Lattice constant c, by material and method

### alpha-Pt2Si
| source | value | notes |
|---|---|---|
| experiment | 5.92 Å | ZrH2 type |
| GGA-PBE | 6.018 Å | calculated |
| r²SCAN | 5.961 Å | calculated |
| DFT-LDA | 5.9 Å | calculated |

### NiAs-type RhTe
| source | value | notes |
|---|---|---|
| experiment | 5.66 Å | NiAs type, X-ray diffraction |
| GGA-PBEsol | 5.604 Å | calculated |

### ScNbN2 (P63/mmc)
| source | value | notes |
|---|---|---|
| experiment | 10.57 Å | ScMN2-type (inverse MAX phase), powder X-ray diffraction |
| r²SCAN | 10.61 Å | calculated |

### CsYbS2 (R-3m)
| source | value | notes |
|---|---|---|
| experiment | 23.914 Å | - |
| HSE | 24.01 Å | calculated |

### TiHg (P4/mmm)
| source | value | notes |
|---|---|---|
| experiment | 4.041 Å | diffraction |
| r²SCAN | 4.133 Å | calculated |

### PrAlGe (I41md)
| source | value | notes |
|---|---|---|
| experiment | 14.623 Å | 295 K, powder X-ray diffraction |
| experiment | 14.641 Å | diffraction |
| DFT-LDA | 14.58 Å | calculated |

### TlO3Cl (R3m)
| source | value | notes |
|---|---|---|
| experiment | 8.093 Å | R3m |
| experiment | 8.098 Å | 298 K, X-ray powder diffraction |
| experiment | 8.149 Å | KBrO3 type |
| experiment | 8.15 Å | G0_7 |
| r²SCAN | 8.03 Å | calculated |

### ErFe2B2 (I4/mmm)
| source | value | notes |
|---|---|---|
| experiment | 9.387 Å | - |
| GGA-PBEsol | 9.236 Å | calculated |